{"formula": "CoFe", "sg": "Cmmm, no. 65", "case": "+2.25% uniaxial strain parallel to [001]", "xc": "DFT (PBEsol)", "cell volume per atom [Å³ per atom]": 11.1, "observed": "unstrained CoFe (Pm-3m): volume = 11.66 Å³/atom (diffraction)"}
{"formula": "Li4Br3Cl", "sg": "Pm-3m", "case": "+3.38% shear strain between [001] and [110]", "xc": "DFT (PBEsol)", "theoretical bandgap energy [eV]": 5.16}